As measured, Si3N4 (P63/m) at ambient pressure has a volume of 10.39 Å³/atom (200 K, diffraction). Within DFT (PBE), beta-Si3N4 (1.5 GPa) is found to have a volume of 10.6 Å³/atom.

Within vdW-DF, InAu2 [Amm2] is found to have a volume of 21.8 Å³/atom.

FeZn2Si [Fm-3m] (12 GPa) was studied in DFT (LDA) (remark: doubtful), where its volume equals 11.3 Å³/atom.

Experimentally, In2Au (Fm-3m) has a volume of 22.91 Å³/atom (diffraction). blue gold (In2Au) was studied in r2SCAN+D3(BJ), where its volume equals 23.2 Å³/atom.

Experimentally, unstrained BaSi2 (P-3m1) has a volume of 25.20 Å³/atom (diffraction). Within DFT (r2SCAN), trigonal BaSi2 [P-3m1] (-1.5% isotropic strain within the (0001) plane) is found to have a volume of 25.0 Å³/atom.

Within PET-MAD-S 1.6 (machine-learned potential), Y2GaIn2As [Amm2] is found to have a volume of 23.3 Å³/atom.

In the lab, Cu2O (Pn-3m) shows a volume of 12.96 Å³/atom (diffraction). Cu2O [Pn-3m] was studied in DFT (PBE), where its volume equals 13.4 Å³/atom.

Within PET-OMat-S (machine-learned potential), ScYO3 [Pm-3m] is found to have a volume of 13.0 Å³/atom.

HfSi2O6 [C222] (3 GPa) was studied in r2SCAN+D3(BJ)-ATM, where its volume equals 16.3 Å³/atom.

CaCuSnO4 [I4mm] was studied in DFT (PBE), where its volume equals 12.1 Å³/atom.

Co2HfSi2 [I4/mmm] was studied in PET-OMat-S (machine-learned potential), where its volume equals 13.4 Å³/atom.

HfZr4O10 [R-3m] was studied in DFT (PBE), where its volume equals 11.1 Å³/atom.

When Co (Fm-3m) is measured, the volume is 11.13 Å³/atom (diffraction). fcc Co was studied in WC, where its volume equals 10.5 Å³/atom.

Experimentally, SnSe (Fm-3m) has a volume of 27.27 Å³/atom (diffraction). α-SnSe [Pnma] was studied in DFT (LDA), where its volume equals 25.7 Å³/atom.

Experiment gives MoB (I41/amd) a volume of 10.23 Å³/atom (diffraction). MoB [I4_1/amd] was studied in DFT (LDA), where its volume equals 10.0 Å³/atom.

Within PET-OMat-S (machine-learned potential), SnPbLa2S6 [P2_1/c] (-3.6% axial strain in the [100] direction) is found to have a volume of 25.5 Å³/atom.

Mg3H4Se5 [P-3m1] (6 GPa) was studied in PET-OMat-S+D3(BJ) (machine-learned potential), where its volume equals 15.6 Å³/atom.

Within DFT (LDA), Ga4AsP3 [P-43m] is found to have a volume of 20.6 Å³/atom.

Within DFT (PBE), Ir2MoZrSi2 [Pmc2_1] (2 GPa) is found to have a volume of 15.2 Å³/atom.

Al2GaN3 [P-3m1] (+2.4% isotropic strain within the (0001) plane) was studied in DFT (PBE), where its volume equals 9.3 Å³/atom.

Measurements on unstrained CdTe (F-43m) find a volume of 34.01 Å³/atom (diffraction). CdTe [P6_422] (+2% axial strain in the [0001] direction) was studied in DFT (PBEsol), where its volume equals 30.6 Å³/atom.

Al3In2CuO8 [Cm] (-0.8% isotropic strain within the (001) plane) was studied in DFT (PBE), where its volume equals 11.3 Å³/atom.

Within MEAM (force field), PdCo5 [Amm2] (+1.5% isotropic strain within the (001) plane) is found to have a volume of 12.1 Å³/atom.

Within DFT (PBEsol), ZrSi3Ge4 [P3m1] is found to have a volume of 23.3 Å³/atom.